DFT results

| Compound | Space group | System | Theory | Remark | Result | measured |
|---|---|---|---|---|---|---|
| Zn3Pt4Hf | #139 | - | r²SCAN | - | ρ_calc 15.77 g/cm^3; formation energy ΔEcp relative to the most competing phases 113 meV per atom; cohesive energy per atom 4.88 eV atom⁻¹; total density of states (TDOS) at EF 0.45 per eV per atom | - |
| CuCoCe2Ge4 | #38 | - | r²SCAN+rVV10 | - | total magnetic moment per atom 0.00 μB per atom | - |
| In12RhV3O28 | P1 | - | r²SCAN | - | total magnetic moment per atom 0.00 μB per atom | - |
| NiZrNa | #63 | - | r²SCAN | - | ρ_calc 4.16 g/cm^3; formation energy ΔEcp relative to the most competing phases 207 meV per atom; cohesive energy per atom 3.90 eV atom⁻¹; total density of states (TDOS) at EF 0.37 per eV per atom | - |
| Al3Y2Si | #166 | - | r²SCAN | - | bulk elastic modulus 90 GPa | - |
| Nb6Zr30C30N | #10 | NM calculation | r²SCAN | - | mean atomic volume 13.6 Å3/atom | - |
| bismuthinite (bismuth sulfide) | #62 | interstitial sulfur (S_i) | the study of a defect in DD-RSH-CAM (with r²SCAN+rVV10's lattice and size correction) | - | donor level below the CBM (DD-RSH-CAM) 1.10 eV; DD-RSH-CAM acceptor transition level of the defect relative to the valence band maximum 1.69 eV; distance of the deepest charge transition level from the closer band edge, calculated with DD-RSH-CAM 0.92 eV | - |
| KGe3AsP2 | #26 | (031) surface plane | r²SCAN+rVV10 | perhaps lowered by a distortion | specific surface energy 0.57 J/m² | - |
| Na2Mg2C12O12·2H2O | #14 | - | r²SCAN | - | bulk elastic modulus 47 GPa | - |
| YTlO3 | #161 | - | HSE06 | - | formation energy per atom -2.11 eV atom⁻¹ | - |
| ZnCaGeO4 | #62 | - | r²SCAN+U | - | surface oxygen vacancy formation energy 3.46 eV | - |
| V3AsN | Cmcm | (130) surface | PET-MAD | - | ΔE_ads of undissociated NH3 (relaxed and computed with an ML potential) -1.06 eV | - |
| π-phase Al9FeMg3Si5 | - | (11-22) surface plane, NM calculation | r²SCAN | - | specific surface energy 1.10 J/m² | - |
| lutetium pyrosilicate | #96 | - | r²SCAN | - | optical dielectric constant calculated with r2SCAN 3.29 | - |
| cubic ZrO2 | Fm-3m | - | r²SCAN | - | energy of the self-trapped electron level below the conduction band edge 0.96 eV; self-trapping energy of the electron polaron 0.07 eV; Zr-site electron polaron level below the conduction band edge 0.96 eV | - |
| platinum cobaltate | #166 | (10-11) surface plane, NM calculation | r²SCAN | - | work function φ 4.51 eV | - |
| Ni8ZnSi2 | Immm | (121) surface, no spin | r²SCAN | - | specific surface energy 2.22 J/m² | - |
| In9Ir2Cs | #191 | - | r²SCAN+rVV10 | - | degree of elongation of the equilibrium particle shape 1; equilibrium morphology flatness 1.1; area fraction of the dominant facet family in the Wulff shape 37 %; average surface energy γ_avg of the Wulff particle 0.92 J/m²; formation energy E_f of 5 nm NPs -0.136 eV atom⁻¹; particle sphericity from the Wulff construction 0.97 | - |
| NdCsS2 | #194 | - | r²SCAN | - | optical dielectric constant calculated with r2SCAN 4.68 | - |
| AlCdCuS3 | #20 | - | r²SCAN | - | formation energy per atom -0.90 eV atom⁻¹ | - |
| rutile chromium dioxide | - | - | r²SCAN | - | ρ_calc 4.94 g/cm^3; cohesive energy per atom 5.24 eV atom⁻¹; total density of states (TDOS) at EF 0.141 per eV per atom | density 4.89 g/cm³ (rutile, X-ray density), cohesive energy 5.16 eV per atom |
| Al3MnY2 | #166 | - | r²SCAN | - | formation energy per atom -0.51 eV atom⁻¹ | - |
| AgGeSiP3 | Cm | - | r²SCAN | - | ρ_calc 4.15 g/cm^3; formation energy ΔEcp relative to the most competing phases 22 meV per atom; cohesive energy per atom 3.68 eV atom⁻¹; total density of states (TDOS) at EF 0.04 per eV per atom | - |
| RhHg3Mg8S12 | #1 | - | r²SCAN | - | mean atomic volume 23.3 Å3/atom | - |
| Hf3B3C | #63 | - | r²SCAN+rVV10 | - | degree of elongation of the equilibrium particle shape 1.04; equilibrium morphology flatness 1.03; average surface energy γ_avg of the Wulff particle 2.77 J/m²; formation energy E_f of 5 nm NPs -0.739 eV atom⁻¹; particle sphericity from the Wulff construction 0.88 | - |
| Cd2SeS | #33 | - | r²SCAN+rVV10 | - | mean atomic volume 26.7 Å3/atom | - |
| Ca2CdSb2 | Pnma | - | r²SCAN | - | optical dielectric constant calculated with r2SCAN 10.75 | - |
| Be15CdSn16P32 | P-4 | - | r²SCAN | - | mean atomic volume 20.2 Å3/atom | - |
| Y2Rh2In | P4/mbm | - | r²SCAN | - | mean atomic volume 21.1 Å3/atom | - |
| SnInCuS4 thiospinel | #74 | - | HSE06 | - | calculated Eg 1.32 eV | SnInCuS4 (alloy, Fd-3m): band gap 1.52 eV (UV-vis-NIR spectroscopy) |
| TaGe | #62 | (110) surface plane | r²SCAN | on (110), next to Ta | ΔE‡_diss from CH4(g) (r²SCAN) 0.965 eV; ETS for CH4 dissociation in r2SCAN 0.97 eV | - |
| GaZn2Ti3 | #65 | - | r²SCAN | - | maximum atomic magnetic moment μ_max 0.82 μ_B; spontaneous magnetization 0.00 T; abs(P(EF)) 0.00 %; energy change from FM to the most stable non-FM ordering -9 meV per magnetic atom | - |